Simulation summary

Within r2SCAN+rVV10, triclinic Zn3O2Se [P1, No. 1] is found to have a magnetization M of 0.00 μ_B/atom.
orthorhombic BeIrFe2 [Imma, No. 74] was studied in revTPSS, where its calculated bandgap energy equals 0.00 eV.
Within r2SCAN+DMFT at 600 K with U = 6.2 eV and a fixed double counting, tetragonal Pt2CoFe6 [I4/mmm, No. 139] (u: 6.2, double counting: fixed, bands: r2scan, kelvin: 600) is found to have a minimum of the magnetic-ion character at the VBM and at the CBM (DMFT, 0 if gapless or if the gap is set by a wide band) of 0.00 %.
cubic PdMn3C [Pm-3m, No. 221] was studied in r2SCAN, where its largest atomic magnetic moment equals 3.20 μB, its volume magnetization μ0M equals 0.00 T, its magnitude of the spin polarisation P at the Fermi energy equals 0.00 % and its energy of the lowest non-ferromagnetic order relative to the ferromagnetic state equals -119.8 meV per magnetic atom.
Within HSE06, Ca6AuO8 [I4/mmm] is found to have a calculated lowest direct bandgap of 1.99 eV.
Within r2SCAN+rVV10, TiTa4Se2S6 [P63/mmc] is found to have a largest atomic magnetic moment of 0.61 μB, a volume magnetization μ0M of 0.00 T, a magnitude of the spin polarisation P at the Fermi energy of 0.00 % and an energy of the lowest non-ferromagnetic order relative to the ferromagnetic state of -7 meV per magnetic atom.
Co3Ir4Sb [P4/mmm] was studied in r2SCAN, where its atomic volume equals 13.8 Å³/atom.
the cubic VTiN2(100) surface [Fd-3m, No. 227] was studied in r2SCAN, where its surface energy equals 1.50 J m⁻².
YNiTiS5 [P3] was studied in r2SCAN+rVV10, where its formation enthalpy equals -1.41 eV per atom.
Within r2SCAN+rVV10, trigonal GeSbSe [P-3m1, No. 164] is found to have a formation enthalpy of -0.10 eV per atom.
TaCo3 [P63/mmc] was studied in r2SCAN, where its atomic volume equals 11.9 Å³/atom. As measured, TaCo3 (Pm-3m) has a volume of 12.36 Å³/atom (diffraction).
trigonal Cu6Mo [P3, No. 143] was studied in r2SCAN, where its magnetization M equals 0.00 μ_B/atom.
monoclinic OsCrSr2O6 [P21/m, No. 11] was studied in r2SCAN+U, where its formation enthalpy equals -2.45 eV per atom.
rhombohedral Ca2CrSiO7·3H2O [R3, No. 146] was studied in r2SCAN+rVV10, where its D_calc equals 2.62 g/cm³, its formation energy with respect to competing phases equals 100 meV per atom and its cohesive energy equals 4.76 eV per atom.
Within HSE06 fit to orders, Monte Carlo, BaLaFeMoO6 [Amm2] (couplings: orders-hse06, transition: Néel, kelvin: 300) (remark: classical, and 596 K with the quantum factor) is found to have a Néel temperature from HSE06 energy mapping of 345 K.
Within r2SCAN, cubic Be2ScB12 [Fm-3m, No. 225] is found to have a D_calc of 3.00 g/cm³, a formation energy with respect to competing phases of 348 meV per atom, a cohesive energy of 5.65 eV per atom and a DOS(EF) of 0.10 per eV per atom.
Within PBEsol+DMFT at 600 K with a fixed double counting, tetragonal Be2PtFe [I4/mmm, No. 139] (double counting: fixed, bands: pbesol, kelvin: 600) is found to have a minimum of the magnetic-ion character at the VBM and at the CBM (DMFT, 0 if gapless or if the gap is set by a wide band) of 0.00 %.
Within r2SCAN, orthorhombic VMg3O4 [Cmmm, No. 65] is found to have a largest atomic magnetic moment of 2.16 μB, a volume magnetization μ0M of 0.00 T and an energy of the lowest non-ferromagnetic order relative to the ferromagnetic state of -178 meV per magnetic atom.
the monoclinic Mo2B2O9(010) surface [Pm, No. 6] was studied in r2SCAN (remark: perhaps lowered by a distortion), where its surface energy equals 1.25 J m⁻².
NiAs-type magnesium telluride [P63/mmc, No. 194] was studied in diffusion Monte Carlo on cohesion (with LDA's fixed nodes), where its cohesive energy E_coh from diffusion quantum Monte Carlo equals 3.01 eV per atom. Measurements on MgTe (phase not stated) find a cohesive energy of 132 kcal/mol (four-coordinate structure).
delta-potassium hexafluoroaluminate was studied in r2SCAN, where its magnetization M equals 0.00 μ_B/atom.
Within r2SCAN+DMFT at 600 K with a fixed double counting, paramagnetic, tetragonal Fe6Hf3H8 [I41/a, No. 88] (double counting: fixed, bands: r2scan, kelvin: 600) is found to have a DMFT bandgap Eg in the PM phase of 0.0 eV, a maximum persistent local magnetic moment along one axis in the paramagnetic state (DMFT) of 0.81 μB and a maximum instantaneous local moment along a single axis (DMFT) of 1.93 μB.
Within HSE06, tetragonal Mn2Si3O8 [P-4, No. 81] is found to have a calculated bandgap energy of 2.76 eV.
Within r2SCAN, the tetragonal ScAgBa2O4(102) surface [P4/mmm, No. 123] is found to have a surface energy of 0.93 J m⁻².